At the HSE06 level, a (001)-oriented surface of SrY2RhO6 (P21/c) (top layer YO, then YO, from the bulk band edges) shows an ionization potential of 5.52 eV.
According to HSE06, the point defect Si_{N} in α-trisilicon tetranitride (Wyck. 2a, frac. coords. 0 0 0.29) (remark: further charges may be stable) has a zero phonon line (hole capture at charge -1) of 4.30 eV, a relaxation energy (hole capture at charge -1) of 0.80 eV, a mean phonon energy (hole capture at charge -1) of 88 meV, a lower bound on the Huang Rhys factor (hole capture at charge -1) of 9.1, a classical barrier to nonradiative capture (hole capture at charge -1) of 3.84 eV and an emission peak if radiative (hole capture at charge -1) of 3.50 eV.
At the r2SCAN level, a (11-20)-oriented surface of AuSiP (R3m) (top layer AuSiP, then AuSiP, from the bulk band edges) shows an electron affinity of 4.81 eV.
According to r2SCAN, an electron trapped by its own lattice distortion in monoclinic lanthanum orthotantalate has a trapping energy of 0.07 eV, a level below conduction band of 1.45 eV and a distortion energy of 1.38 eV.
According to r2SCAN+rVV10, stannous iodide (P63mc) has a calculated least direct gap of 1.98 eV and a calculated band gap with spin-orbit coupling of 1.79 eV. Experiment gives SnI2 (C2/m) a band gap of 2.4 eV. Experiment gives SnI2 (layered 2H-PbI2 type (1T) monolayer, P-3m1) a band gap of 2.94 eV (monolayer, film, scanning tunnelling spectroscopy).
At the r2SCAN level, a (010)-oriented surface of SrVO2(PO4) (P21/c) (top layer O, then Sr, O and O, from the bulk band edges) shows an ionization potential of 6.93 eV.
At the r2SCAN+rVV10 with HSE06 band edges level, Mg on Bi's site in BiO(IO3) (Pca21) shows a unpaired electrons (charge +3) of 0.00, a unpaired electrons (charge +2) of 1, a unpaired electrons (charge +1) of 0.00 and a unpaired electrons (charge -1) of 0.00.
According to r2SCAN, the neutral point defect V_{K} in KZn4P3 (R-3m) (K-rich) has a defect formation energy of 1.82 eV.
According to r2SCAN+U, a (101)-oriented surface of PbCrO(BO3) (Pnma) (top layer O, then B, Pb, 2 O, Pb and O, from the bulk band edges) has an ionization potential of 5.85 eV.
According to r2SCAN with HSE06 band edges, the point defect Co_{Cu} in LaCuS2 (P21/c) (in the growth environment that most promotes this defect) has a formation energy with Fermi level at valence band top (charge +1) of -0.28 eV, a formation energy with Fermi level at valence band top (charge 0) of 0.52 eV, a formation energy with Fermi level at valence band top (charge -1) of 2.56 eV and a formation energy with Fermi level at valence band top (charge -2) of 5.04 eV.
At the r2SCAN level, the neutral point defect V_{Y} in Y3Ru (Pnma) (under yttrium-rich conditions, 8d position at fractional coordinates 0.17, 0.07, 0.67) shows a defect formation energy of 2.32 eV.
At the r2SCAN with HSE06 band edges level, the point defect N_{O} in neodymium(III) iodate (P21/c) (4e (0.36, 0.09, 0.95), μi from equilibrium with the host's decomposition phases) (remark: further charges may be stable) shows a formation energy with Fermi level at valence band top (charge +3) of -0.15 eV, a formation energy with Fermi level at valence band top (charge +2) of 1.79 eV, a formation energy with Fermi level at valence band top (charge +1) of 3.48 eV, a formation energy with Fermi level at valence band top (charge 0) of 5.31 eV and a formation energy with Fermi level at valence band top (charge -1) of 7.35 eV.